Computed values

When RbAu (Pm-3m) is measured, the volume is 34.41 Å³/atom (293 K, diffraction). With DFT-PBE, we obtain for RbAu [Pm-3m] an average volume per atom of 37 A^3/atom. Calculations on the (100) facet of HfTiN (hafnium titanium nitride) [Cmmm] (10.4 Å thick layer) with DFT-PBE yield an electronic DOS in a window of about ±0.2 eV centered on the Fermi energy of 0.701 states/eV per atom. Calculations on Hg5S3Se2 [R3m] with Stillinger-Weber (force field) yield an average volume per atom of 26 A^3/atom. With hybrid DFT (HSE06), we obtain for an indium dopant on a germanium site (In_Ge) (site 2 of 3) in Si3Ge3N8 [Pm] (1 out of 6) (remark: doubtful) a M_tot per cell of 0.997 μ_B and a largest on-site spin moment of 0.296 μ_B. Calculations on the (11-20) facet of Cr2SbTe [P-6m2] (8.0 Å thick layer) with DFT (r2SCAN) yield an electronic DOS in a window of about ±0.2 eV centered on the Fermi energy of 0.368 states/eV per atom, a spin polarisation near the Fermi level of 91.60 % and a largest on-site spin moment of 3.749 μ_B. With DFT-PBEsol, we obtain for the neutral oxygen vacancy (V_O) in wurtzite magnesia [P63mc] (supercell size: 36 atoms, chemical potential limit: Mg-rich) (remark: doubtful: it includes the strain energy of another functional's geometry) an energy of formation of 0.8 eV. Calculations on the (110) facet of SnGeTe2 [P4/mmm] (15.3 Å thick layer) with hybrid DFT (HSE06) (remark: doubtful: the step to a band edge, which was taken from another method's bands, may not hold here) yield a calculated lowest direct band-gap energy E_dir of 0.283 eV. With optB88-vdW, we obtain for the (010) facet of GaAl2P3 (gallium aluminum phosphide) [Cc] (11.7 Å thick layer) an E_vac − E_VBM of 5.6 eV. As measured, WS2 (P63/mmc) has a formation enthalpy of -259.4 kJ/mol, or -0.8962 eV/atom (hexagonal, 298 K). With PET-OMat-S (machine-learned potential), we obtain for tungstenite (tungsten disulphide) [P63/mmc] (remark: doubtful: it includes the strain energy of another functional's geometry) a ΔEf of -0.8 eV/atom. With DFT (r2SCAN), we obtain for HfTaNbTiO8 [Cmm2] (remark: doubtful: it includes the strain energy of another functional's geometry) a ΔEf of -3.2 eV/atom. With DFT-PBE, we obtain for the (111) facet of vacancy-ordered double perovskite cesium hexachlorohafnate (11.9 Å thick layer) (remark: doubtful: it includes the strain energy of another functional's geometry) a specific surface energy of 0.0 J/m². Experiment gives ScP (Fm-3m) a band gap of 1.1 eV (p to d gap). Calculations on rock-salt ScP [Fm-3m] with WC yield a calculated band-gap energy of 0.0 eV.